Computed values

LAK run on WOF4 (P-1) finished: a-axis lattice constant = 4.910 Å, b = 8.507 Å, unit-cell parameter c = 8.524 Å, unit-cell parameter α = 112.75 degrees, beta = 94.41 degrees, interaxial angle gamma = 94.56 degrees
BLYP run on Ca5(BO3)3F (Cm) finished: a-axis lattice constant = 8.246 Å, b = 16.357 Å, unit-cell parameter c = 3.596 Å, beta = 100.77 degrees [expt.: a = 8.129, b = 16.051, c = 3.539 Å (diffraction structure determination, on the paper's own axes)]
MS2 run on In3AgK2Se6 (No. 15) finished: a-axis lattice constant = 11.743 Å, b = 11.736 Å, unit-cell parameter c = 21.438 Å, beta = 98.23 degrees
BLYP run on AuRbI3 (No. 12) (remark: it relaxed far from the starting structure) finished: a-axis lattice constant = 13.529 Å, b = 8.426 Å, unit-cell parameter c = 9.935 Å, beta = 110.08 degrees [expt.: a = 13.447, b = 7.873, c = 8.767 Å (single crystal, 200 K, single-crystal X-ray diffraction, on the paper's own axes)]
BEEF-vdW run on tetratitanium heptoxide (No. 2) finished: a-axis lattice constant = 5.645 Å, b = 6.984 Å, unit-cell parameter c = 7.182 Å, unit-cell parameter α = 64.23 degrees, beta = 71.18 degrees, interaxial angle gamma = 75.03 degrees [expt.: a = 5.593 Å (X-ray diffraction, on the paper's own axes)]
LAK run on HgGdCsSe3 (No. 63) finished: a-axis lattice constant = 4.388 Å, b = 16.160 Å, unit-cell parameter c = 11.354 Å [expt.: a = 4.238, b = 15.73, c = 11.011 Å (153 K, diffraction, on the paper's own axes)]
PBEsol run on CdDyCsSe3 (No. 63) finished: a-axis lattice constant = 4.213 Å, b = 15.854 Å, unit-cell parameter c = 10.955 Å [expt.: a = 4.242, b = 15.827, c = 11.083 Å (153 K, diffraction, on the paper's own axes)]
AM05 run on PbFeO4B (No. 62) finished: a-axis lattice constant = 6.877 Å, b = 5.929 Å, unit-cell parameter c = 8.570 Å [expt.: a = 7.009, b = 5.941, c = 8.334 Å (X-ray diffraction, on the paper's own axes)]
LDA run on rock salt samarium monosulfide, 4f states included as valence states finished: a-axis lattice constant = 5.627 Å [expt.: a = 5.97 Å]
optB88-vdW run on body-centered tetragonal niobium dioxide (No. 88) finished: a-axis lattice constant = 13.753 Å, unit-cell parameter c = 6.043 Å [expt.: a = 13.68, c = 5.97 Å (tetragonal)]
r2SCANh run on Ba(IO3)2·H2O (No. 15) finished: a-axis lattice constant = 13.195 Å, b = 8.018 Å, unit-cell parameter c = 9.002 Å, beta = 131.27 degrees [expt.: b = 7.981 Å (single crystal, 295 K, single-crystal X-ray diffraction, on the paper's own axes)]
optB86b-vdW run on BiVO8Se2 (No. 14) finished: a-axis lattice constant = 6.798 Å, b = 7.164 Å, unit-cell parameter c = 27.148 Å, beta = 90.41 degrees
MS2 run on CdTbCsSe3 (No. 63) finished: a-axis lattice constant = 4.260 Å, b = 16.135 Å, unit-cell parameter c = 11.073 Å [expt.: a = 4.261, b = 15.832, c = 11.11 Å (153 K, diffraction, on the paper's own axes)]
BLYP run on β-UO3 (P21) (remark: it relaxed far from the starting structure) finished: a-axis lattice constant = 4.260 Å, b = 14.376 Å, unit-cell parameter c = 11.237 Å, beta = 86.02 degrees
B3LYP run on CuDyGe (No. 186) finished: a-axis lattice constant = 4.278 Å, unit-cell parameter c = 7.453 Å [expt.: a = 4.231, c = 7.179 Å (polycrystal, 300 K, powder XRD)]
rVV10 run on olivine-type Mg2GeSe4 finished: a-axis lattice constant = 13.633 Å, b = 7.929 Å, unit-cell parameter c = 6.428 Å
r2SCAN run on pseudo-hollandite Cr5TlSe8 finished: a-axis lattice constant = 18.949 Å, b = 3.665 Å, unit-cell parameter c = 9.089 Å, beta = 105.32 degrees [expt.: a = 18.699, b = 3.594, c = 8.942 Å (diffraction, on the paper's own axes)]
SCAN run on matlockite-type bismuth oxide iodide finished: a-axis lattice constant = 4.003 Å, unit-cell parameter c = 9.535 Å [expt.: a = 3.985, c = 9.129 Å (diffraction)]
r2SCAN+rVV10 run on Hg3Tl2S4 (No. 15) finished: a-axis lattice constant = 11.538 Å, b = 6.734 Å, unit-cell parameter c = 12.999 Å, beta = 114.91 degrees
r2SCAN+D3 run on Os4EuSb12 (No. 204) finished: a-axis lattice constant = 9.324 Å [expt.: a = 9.319 Å (filled skutterudite)]
revTPSS run on monoclinic copper(II) fluoride finished: a-axis lattice constant = 3.362 Å, b = 4.557 Å, unit-cell parameter c = 5.331 Å, beta = 120.01 degrees [expt.: a = 3.302, b = 4.56, c = 5.352 Å (295 K, powder X-ray diffraction, on the paper's own axes)]
LDA run on α-tellurium dioxide (No. 92) finished: a-axis lattice constant = 4.743 Å, unit-cell parameter c = 7.374 Å [expt.: a = 4.79 Å (α (paratellurite), single crystal)]
B3LYP run on A15 V3Sn (Pm-3n) finished: a-axis lattice constant = 5.127 Å [expt.: a = 4.96 Å (beta-W type, polycrystal, X-ray diffraction)]
BLYP run on Bi3(TeO6)(BO3) (P63) finished: a-axis lattice constant = 9.112 Å, unit-cell parameter c = 5.944 Å [expt.: a = 8.751, c = 5.898 Å (293 K, diffraction)]
vdW-DF3-opt2 run on tetragonal trinickel phosphide finished: a-axis lattice constant = 8.912 Å, unit-cell parameter c = 4.354 Å [expt.: a = 8.954, c = 4.386 Å (tI32)]
r2SCAN+D3 run on CuLa3O2S3 (No. 62) finished: a-axis lattice constant = 14.004 Å, b = 3.919 Å, unit-cell parameter c = 12.479 Å [expt.: a = 14.032, b = 3.934, c = 12.521 Å (diffraction, on the paper's own axes)]
r2SCAN run on rock salt hafnium carbide finished: a-axis lattice constant = 4.641 Å [expt.: a = 4.644 Å (NaCl type)]
PBE0 run on gadolinium orthoferrite (No. 62) finished: a-axis lattice constant = 5.609 Å, b = 7.665 Å, unit-cell parameter c = 5.343 Å [expt.: a = 5.578 Å (powder XRD, on the paper's own axes)]
vdW-DF3-opt2 run on Hf3Ge2 (No. 127) finished: a-axis lattice constant = 7.111 Å, unit-cell parameter c = 3.669 Å [expt.: a = 7.06, c = 3.72 Å (U3Si2 type)]
revTPSS run on Heusler AlZrPd2 (No. 225) finished: a-axis lattice constant = 6.396 Å [expt.: a = 6.39 Å (L2_1, polycrystal, powder XRD Rietveld)]
HSE06 run on BiMg2VO6 (Pnma) finished: a-axis lattice constant = 12.333 Å, b = 5.441 Å, unit-cell parameter c = 7.909 Å
vdW-DF-cx run on spinel Sc2ZnS4 finished: a-axis lattice constant = 10.424 Å [expt.: a = 10.491 Å (powder XRD)]